DFT results

MgV2O6 (space group C2/m)
functional: GGA-PBEsol
remark: doubtful: this method may have relaxed the cell to another structure than the given one
V/N: 13.2 Å³/atom
expt.: volume = 11.28 Å³/atom (diffraction)

LaAg2Si2 (space group I4/mmm)
functional: GGA-PBEsol
remark: without LO-TO splitting
highest optical phonon frequency at Γ: 431 1/cm